Calculations on Al₂Ga₂Sb₃P [Cmm2, #35] with optB88-vdW yield a bulk modulus K of 52 GPa.

With PBEsol+SOC, we obtain for hcp Co (strained +4.5% in shear between [11̄00] and [0001]) an electronic density of states near the Fermi level (within about 0.2 eV) of 0.879 states/eV per atom, a maximum local spin moment of 1.580 μB and a largest absolute orbital contribution to an atom's magnetic moment of 0.068 μB. Measurements on unstrained Co (P63/mmc) find an ordered moment of 1.71 μB (powder, for Co).